defect chalcopyrite HgGa<sub>2</sub>Te<sub>4</sub> (space group I-4) by PBEsol → crystal density 6.440 g/cm^3, avg. NN distance r<sub>NN</sub> 2.661 Å, lattice parameter along the a axis 6.095 Å, c-axis lattice parameter 11.80 Å, Te-site bond length averaged over the 3 nearest neighbours 2.699 Å [experiment: density = 6.42 g/cm³ (tetragonal defect chalcopyrite type, directly measured density), a = 6.025 Å (tetragonal defect chalcopyrite type)]
defect chalcopyrite ZnAl<sub>2</sub>Se<sub>4</sub>, lattice fixed to that of CdAl<sub>2</sub>Se<sub>4</sub> by PBEsol+D3 → theoretical lowest direct band-gap energy E<sub>dir</sub> 2.081 eV [experiment: unstrained ZnAl2Se4 (I-4): band gap = 3.52 eV (13 K, optical energy gap)]
tetragonal Na<sub>2</sub>HgO<sub>2</sub> (space group I4/mmm), 5 GPa by PBEsol → volume per atom 14.1 Å3/atom [experiment: Na2HgO2 (I4/mmm) at ambient pressure: volume = 15.58 Å³/atom (diffraction)]
fluorite-type ScH2 (space group Fm-3m) by PBEsol (remark: without LO-TO splitting) → highest Γ-point phonon frequency 1208 cm⁻¹
tetragonal Ga<sub>2</sub>YN<sub>3</sub> (space group I-4m2) by LDA → volume per atom 13.1 Å3/atom
hcp Hf (space group P6<sub>3</sub>/mmc), under +6.75% shear between [1-100] and [11-20] by r2SCAN → theoretical bandgap energy 0.00 eV [experiment: unstrained Hf (P63/mmc): band gap = 0 eV (a metal, no gap)]
rhombohedral TlYSe<sub>2</sub> (space group R-3m) by HSE06@PBE → theoretical bandgap energy 1.67 eV
SrHBr (space group P4/nmm) by PBEsol → volume per atom 20.9 Å3/atom [experiment: volume = 21.99 Å³/atom (diffraction)]
zinc-blende HgTe by PET-OMAD-S (machine-learned potential) → polycrystalline longitudinal sound velocity 2.497 km s⁻¹, speed of sound (shear waves, polycrystal) 1.052 km s⁻¹, Debye temperature derived from elastic moduli 108.6 K [experiment: longitudinal speed of sound = 2.76 km/s (298 K), Debye temperature = 147 K]
rhombohedral TiSiC<sub>2</sub> (space group R3m) by r2SCAN → harmonic mean of the directional hole effective masses 1.377 m_0
tetragonal Mg<sub>4</sub>SiGe (space group P4/mmm) by PET-OMAD-S (machine-learned potential) → K<sub>0</sub> 51 GPa
cubic Ca<sub>2</sub>Si by PET-OMAD-S (machine-learned potential) → K<sub>0</sub> 42 GPa
Cs2TeI6 (space group Fm-3m) by HSE06@PBE → theoretical bandgap energy 1.94 eV [experiment: band gap = 1.5 eV (indirect)]
C15 HfW2 (space group Fd-3m), +0.5% uniaxial strain along [111] by PBEsol → volume per atom 17.9 Å3/atom [experiment: unstrained HfW2 (Fd-3m): volume = 18.28 Å³/atom (diffraction)]
Ag (space group Fm-3m), at 10 GPa by SCC-DFTB (tight binding) → density of electronic states g(E) within roughly 0.2 eV on either side of the Fermi level 0.313 states/eV per atom, mean Fermi velocity ⟨v<sub>F</sub>⟩ 12.19 10⁵ m/s
rock-salt PbTe (space group Fm-3m), +0.75% isotropic strain within the (001) plane by PBEsol → lowest optical-branch frequency at the BZ center (negative for an imaginary mode) 33.82 cm⁻¹